DFT results

When orthorhombic Ca₂AgSn in Amm2 is calculated with PBEsol, the longest Sn–neighbour distance in the first coordination sphere is 3.248 Å. When monoclinic In₅GaSb₆ in Pm (+2.4% strain along the [010] axis, no transverse cell relaxation) is calculated with r2SCAN (remark: doubtful: so small a gap may close between the k-points), the computed band-gap energy is 0.02 eV. When SbB2N3 in P3m1 is calculated with rev-vdW-DF2, the density is 4.617 g cm⁻³, the ⟨d_NN⟩ is 1.769 Å, the a-axis lattice constant is 2.736 Å, the unit-cell parameter c is 20.57 Å and the average distance from the Sb site to its first coordination shell is 2.201 Å. We ran PET-OMAD-S+D3(BJ) (machine-learned potential) on monoclinic ZrSnCl₈ in P2 and found that its cell volume per atom is 25.5 Å³/atom. When trigonal Se in P3221 (-1% biaxial strain in the (0001) plane) is calculated with r²SCAN+rVV10, the E_strained − E_unstrained is 0.549 meV/atom and the half-trace of the in-plane stress tensor (compression negative) is -0.226 GPa. When WHfS4 in P-6m2 is calculated with PBE+D3(BJ) (remark: doubtful), the density of states within about 0.2 eV of the Fermi energy is 0.157 states/eV per atom. When NaO4I in I41/a (+2.4% uniaxial strain along [110]) is calculated with r2SCAN, the E_strained − E_unstrained is 1.023 meV/atom and the uniaxial stress σ (positive in tension) is 0.961 GPa. We ran r²SCAN+rVV10 on SrSnBr4 in P4/nmm and found that its CBM effective mass is 0.56 m_0. When rhombohedral MgZn₃SnO₆ in R3m (+1% axial strain in the [1-100] direction) is calculated with PBE, the computed E_g^dir is 0.202 eV. When SnMoTe4 in P3m1 (at 4 GPa) is calculated with rev-vdW-DF2, the cell volume per atom is 25.6 Å³/atom. When Ba3Ti2SnO9 in Pmm2 is calculated with MACE-MPA-0 (machine-learned potential), the lowest ω_opt(Γ) (< 0 if imaginary) is -198.9 cm⁻¹. When hexagonal GaN (+2.4% strain along the [1-100] axis, no transverse cell relaxation) is calculated with GFN1-xTB (tight binding), the E_strained − E_unstrained is 3.951 meV/atom and the uniaxial stress σ (positive in tension) is 4.004 GPa. We ran PBEsol on shandite-type Ni3Sn2S2 in R-3m (+2% biaxial strain in the (11-20) plane) and found that its cell volume per atom is 16.1 Å³/atom. In the lab, unstrained Ni3Sn2S2 (R-3m) shows a volume of 16.25 Å³/atom (diffraction). We ran r²SCAN+D3(BJ) on rhombohedral MgZnNBr in R3m (P = 1 GPa) and found that its a-axis lattice constant is 3.332 Å, its unit-cell parameter c is 18.17 Å, its density is 5.236 g cm⁻³, its ⟨d_NN⟩ is 2.272 Å, its shortest center-to-vertex distance in the Zn coordination polyhedron is 2.090 Å and its longest Zn–neighbour distance in the first coordination sphere is 2.090 Å. We ran BLYP on B20 RuGe in P2₁3 and found that its cell volume per atom is 15.8 Å³/atom. When orthorhombic WMo in Cmmm ((010) biaxial strain, ε = +0.75%) is calculated with EAM (force field), the cell volume per atom is 16.0 Å³/atom. We ran MACE-MPA-0 (machine-learned potential) on monoclinic Ni₃Ag₃Sn₂ in Pm and found that its E_f is 0.02 eV/atom. We ran PBEsol on rock-salt YBi in Fm-3m and found that its a-axis lattice constant is 6.236 Å, its density is 8.158 g cm⁻³ and its ⟨d_NN⟩ is 3.118 Å. In the lab, it shows a = 6.256 Å (NaCl type). We ran PBEsol on monoclinic Nb₂MoVO₈ in Pm (-2% axial strain in the [100] direction) and found that its longest Nb–neighbour distance in the first coordination sphere is 2.067 Å and its mean transverse strain ε_trans is 0.791 %. When trigonal Rb₂PdC₂ in P-3m1 (in the unit cell of K₂PdC₂) is calculated with LDA, the ⟨d_NN⟩ is 2.059 Å and the average of the 12 shortest interatomic distances from the Rb site is 3.285 Å. We ran EAM (force field) on tetragonal Pt₄CuAl₁₀ in I4/mmm (-1.2% axial strain in the [110] direction) and found that its E_strained − E_unstrained is 0.323 meV/atom and its uniaxial stress σ (positive in tension) is -0.534 GPa. When monoclinic K₆TaNbO₁₆ in C2 ((001) biaxial strain, ε = -1%) is calculated with PBE, the cell volume per atom is 15.9 Å³/atom. When trigonal SiC in P3m1 is calculated with MEAM (force field), the cell volume per atom is 10.4 Å³/atom. In experiments on SiC (R3m), the volume is 10.36 Å³/atom (diffraction). When Lu2O3 in Ia-3 is calculated with PBE0, the computed band-gap energy is 6.13 eV. When it is measured, the band gap is 5.5 eV (optical edge).